Computed values

hexagonal Zr4GaC3 (P63/mmc), dilute limit of Si doping; r2SCAN; enthalpy of solution of Si: -1.00 eV; enthalpy of dissolution per Si atom at saturation: 0.35 eV; relaxation volume of the Si solute: -2.2 Å3
(1 0 0) orthorhombic Ti3MoC3 surface (Cmcm); PBEsol; surface energy: 2.3 J/m^2
(1 0 0) cubic ordered Hg0.75Zn0.25S surface (P-43m); r2SCAN+rVV10; surface energy: 0.3 J/m^2
orthorhombic KZnInSe3 (Cmcm); r2SCAN; density: 4.74 g/cc; decomposition energy (negative if stable): 58 meV per atom; E_coh: 3.02 eV/atom
GaAl2N3 (Cmc21); HSE06; calculated minimum direct band gap: 4.80 eV; calculated SOC-corrected band gap: 4.79 eV; density: 4.29 g/cc; decomposition energy (negative if stable): 2 meV per atom [experiment: GaAl2N3 (alloy, P63mc): band gap 4.87 eV (film, optical transmittance and reflectance)]
tetragonal NdCo2P2 (I4/mmm); r2SCAN; density: 7.21 g/cc; decomposition energy (negative if stable): -3 meV per atom; electronic density of states at the Fermi level N(E_F): 0.39 per eV per atom
Gd2V2O7 (P-1), neutral V vacancy, V-rich; r2SCAN+U; formation energy: 4.0 eV
tetragonal Sr5Ga2Bi (I4/mcm); r2SCAN+rVV10; shear modulus μ: 19 GPa; Young's modulus (Y): 47 GPa
NaAlSe2 (I4/mcm); r2SCAN; r2SCAN-calculated ε_inf: 4.98
orthorhombic SrAu2In2 (Pnma); r2SCAN; total magnetic moment per atom: 0.0 μ_B/atom
(11-21) hexagonal ordered Hf0.25Zr0.75 surface (P63/mmc); r2SCAN; r2SCAN-calculated energy of nondissociative adsorption of H2O: -1.08 eV
Mg5Ag4 (P63/mcm); r2SCAN; density: 5.45 g/cc; decomposition energy (negative if stable): 37 meV per atom; E_coh: 2.38 eV/atom; electronic density of states at the Fermi level N(E_F): 0.23 per eV per atom